DFT results

Task: estimate the DFT-PBEsol result for Li2AgSn [#216].
Answer: density of states within about 0.2 eV of the Fermi energy 0.259 states/eV per atom, avg. Fermi velocity v_F 10.28 10⁵ m/s, modulus of rigidity (Hill average) 27.38 GPa, VRH Young's modulus 70.62 GPa, elastic constant C11 69.87 GPa and elastic constant C12 48.99 GPa

Q: What does WC give for TiTaGe2 [Pmmm]?
A: The density of states within about 0.2 eV of the Fermi energy is 0.705 states/eV per atom and the avg. Fermi velocity v_F is 3.953 10⁵ m/s.

Task: estimate the WC result for NaTl-type LiCd [#227].
Answer: density of states within about 0.2 eV of the Fermi energy 0.326 states/eV per atom and avg. Fermi velocity v_F 10.33 10⁵ m/s

Q: What does DFT-PBEsol give for C15 CaPd2 [#227]?
A: The density of states within about 0.2 eV of the Fermi energy is 0.570 states/eV per atom, the orientationally averaged unscreened plasma frequency is 4.070 eV and the ⟨ρλ⟩ (orientational average) is 13.19 10⁻¹⁶ Ω m².

Q: What does LAK give for CoB [Pm-3m]?
A: The density of states within about 0.2 eV of the Fermi energy is 0.414 states/eV per atom and the avg. Fermi velocity v_F is 2.811 10⁵ m/s.

Q: What does DFT-PBEsol give for NbSiC2 [#115]?
A: The density of states within about 0.2 eV of the Fermi energy is 0.293 states/eV per atom, the modulus of rigidity (Hill average) is 63.61 GPa, the VRH Young's modulus is 173.3 GPa, the elastic constant C11 is 378.6 GPa, the elastic constant C12 is 87.83 GPa and the elastic constant C13 is 158.0 GPa.

Task: estimate the LDA (VWN) result for ScAuGe [#186] (remark: doubtful).
Answer: density of states within about 0.2 eV of the Fermi energy 0.186 states/eV per atom

Q: What does DFT-r2SCAN give for CoSn [#221]?
A: The density of states within about 0.2 eV of the Fermi energy is 0.292 states/eV per atom, the spin polarization P close to the Fermi level is 40.36 %, the maximum local spin moment is 1.108 μB, the orientationally averaged unscreened plasma frequency is 5.211 eV and the ⟨ρλ⟩ (orientational average) is 15.08 10⁻¹⁶ Ω m².

Task: estimate the PBE+SOC result for HfRh3 [Pm-3m] (-3.6% biaxial strain in the (001) plane).
Answer: density of states within about 0.2 eV of the Fermi energy 0.855 states/eV per atom and avg. Fermi velocity v_F 4.471 10⁵ m/s

Q: What does DFT-PBEsol give for VZr2N3 [#139] (using the HfZr2N3 cell parameters)?
A: The density of states within about 0.2 eV of the Fermi energy is 0.558 states/eV per atom, the spin polarization P close to the Fermi level is 36.82 % and the maximum local spin moment is 1.336 μB.

Task: estimate the DFT (LDA) result for MoTiN2 [#187].
Answer: density of states within about 0.2 eV of the Fermi energy 0.571 states/eV per atom and avg. Fermi velocity v_F 2.796 10⁵ m/s

Task: estimate the DFT-PBEsol result for gamma-TiAl [P4/mmm] (-0.8% uniaxial strain along [110]).
Answer: density of states within about 0.2 eV of the Fermi energy 0.909 states/eV per atom, avg. Fermi velocity v_F 3.681 10⁵ m/s, orientationally averaged unscreened plasma frequency 4.941 eV, ⟨ρλ⟩ (orientational average) 8.577 10⁻¹⁶ Ω m², strain energy E_s 0.351 meV atom⁻¹ and σ_uniaxial (tensile > 0) -0.839 GPa

Task: estimate the revPBE+D3(BJ) result for lanthanum aluminum germanide (LaAlGe) [#109] (under biaxial strain of +3.6% in the (001) plane, other dimensions fixed).
Answer: density of states within about 0.2 eV of the Fermi energy 0.270 states/eV per atom, strain energy E_s 28.53 meV atom⁻¹ and ⟨σ_∥⟩ (tension positive) 4.980 GPa

Task: estimate the DFT-PBEsol result for Hf3WAl2C2 [#156] (using the Ti3WAl2C2 cell parameters).
Answer: density of states within about 0.2 eV of the Fermi energy 0.345 states/eV per atom

Experiment gives unstrained V (Im-3m) a plasma energy of 4.9 eV (295 K, Drude fit) and a plasma energy of 5.29 eV (from infrared Drude fit, optical).
Task: estimate the DFT-PBEsol result for V [Im-3m] (+0.5% biaxial strain in the (001) plane).
Answer: density of states within about 0.2 eV of the Fermi energy 1.717 states/eV per atom, avg. Fermi velocity v_F 4.075 10⁵ m/s, orientationally averaged unscreened plasma frequency 8.384 eV, in-plane Drude plasma frequency 8.355 eV, intraband plasma frequency ω_p (E ∥ c) 8.441 eV and ⟨ρλ⟩ (orientational average) 3.388 10⁻¹⁶ Ω m²

Task: estimate the DFT-PBE result for WIrGe2 [#225].
Answer: density of states within about 0.2 eV of the Fermi energy 0.566 states/eV per atom, avg. Fermi velocity v_F 4.963 10⁵ m/s, orientationally averaged unscreened plasma frequency 5.625 eV and ⟨ρλ⟩ (orientational average) 9.690 10⁻¹⁶ Ω m²

Task: estimate the PW91 result for LiGa2 [Fm-3m].
Answer: density of states within about 0.2 eV of the Fermi energy 0.399 states/eV per atom and avg. Fermi velocity v_F 11.56 10⁵ m/s

Task: estimate the DFT-PBEsol result for WTaCuAl5 [#123].
Answer: density of states within about 0.2 eV of the Fermi energy 0.379 states/eV per atom, modulus of rigidity (Hill average) 95.61 GPa, VRH Young's modulus 237.3 GPa, elastic constant C11 236.2 GPa, elastic constant C12 152.1 GPa and elastic constant C13 75.25 GPa

Task: estimate the revPBE result for alpha-Ti [P63/mmc] (-1.5% biaxial strain in the (0001) plane).
Answer: density of states within about 0.2 eV of the Fermi energy 1.030 states/eV per atom and avg. Fermi velocity v_F 2.822 10⁵ m/s

Q: What does PBEsol+D3(BJ) give for NaCl-type lanthanum monosulphide?
A: The density of states within about 0.2 eV of the Fermi energy is 0.516 states/eV per atom, the avg. Fermi velocity v_F is 7.585 10⁵ m/s, the modulus of rigidity (Hill average) is 46.57 GPa, the VRH Young's modulus is 120.7 GPa, the elastic constant C11 is 250.4 GPa and the elastic constant C12 is 22.65 GPa.

Task: estimate the DFT-r2SCAN result for TiNi2Sn [Fm-3m].
Answer: density of states within about 0.2 eV of the Fermi energy 0.611 states/eV per atom and avg. Fermi velocity v_F 3.318 10⁵ m/s

Q: What does DFT-PBEsol give for CuAl3 [#221]?
A: The density of states within about 0.2 eV of the Fermi energy is 0.350 states/eV per atom, the avg. Fermi velocity v_F is 12.80 10⁵ m/s, the modulus of rigidity (Hill average) is 39.45 GPa, the VRH Young's modulus is 104.6 GPa, the elastic constant C11 is 177.5 GPa and the elastic constant C12 is 61.41 GPa.

Task: estimate the PBE+SOC result for α-elemental tin (biaxially strained by -1.5% in the (001) plane).
Answer: density of states within about 0.2 eV of the Fermi energy 0.066 states/eV per atom

Q: What does DFT-r2SCAN give for HfIr3 [#221] (biaxially strained by +1.2% in the (001) plane)?
A: The density of states within about 0.2 eV of the Fermi energy is 0.649 states/eV per atom, the avg. Fermi velocity v_F is 5.125 10⁵ m/s, the orientationally averaged unscreened plasma frequency is 5.901 eV, the in-plane Drude plasma frequency is 5.749 eV, the intraband plasma frequency ω_p (E ∥ c) is 6.194 eV and the ⟨ρλ⟩ (orientational average) is 8.383 10⁻¹⁶ Ω m².

Task: estimate the DFT-PBE result for Ru2IrNi [P3m1].
Answer: density of states within about 0.2 eV of the Fermi energy 0.988 states/eV per atom and avg. Fermi velocity v_F 3.997 10⁵ m/s

Q: What does DFT-r2SCAN give for CuWAl6 [P4/mmm] (on the lattice of TiWAl6)?
A: The density of states within about 0.2 eV of the Fermi energy is 0.508 states/eV per atom.

Task: estimate the DFT-PBEsol result for HfMoN [#156].
Answer: density of states within about 0.2 eV of the Fermi energy 0.304 states/eV per atom, avg. Fermi velocity v_F 5.811 10⁵ m/s, modulus of rigidity (Hill average) 128.2 GPa, VRH Young's modulus 326.3 GPa, elastic constant C11 441.9 GPa and elastic constant C12 114.2 GPa

Q: What does DFT-r2SCAN give for LaPd2Ge2 [#139]?
A: The density of states within about 0.2 eV of the Fermi energy is 0.507 states/eV per atom.

Q: What does DFT-r2SCAN give for Ti3HfCN3 [P4mm]?
A: The density of states within about 0.2 eV of the Fermi energy is 0.349 states/eV per atom.

Q: What does DFT (LDA) give for Ti2Cd [I4/mmm] (on the lattice of Ti2Pd)?
A: The density of states within about 0.2 eV of the Fermi energy is 1.054 states/eV per atom and the avg. Fermi velocity v_F is 2.788 10⁵ m/s.

Q: What does DFT-PBEsol give for B2 ScPt [#221]?
A: The density of states within about 0.2 eV of the Fermi energy is 0.585 states/eV per atom, the avg. Fermi velocity v_F is 7.679 10⁵ m/s, the orientationally averaged unscreened plasma frequency is 7.317 eV and the ⟨ρλ⟩ (orientational average) is 7.178 10⁻¹⁶ Ω m².

Q: What does DFT-r2SCAN give for NbMoCN [#156]?
A: The density of states within about 0.2 eV of the Fermi energy is 0.155 states/eV per atom and the avg. Fermi velocity v_F is 3.723 10⁵ m/s.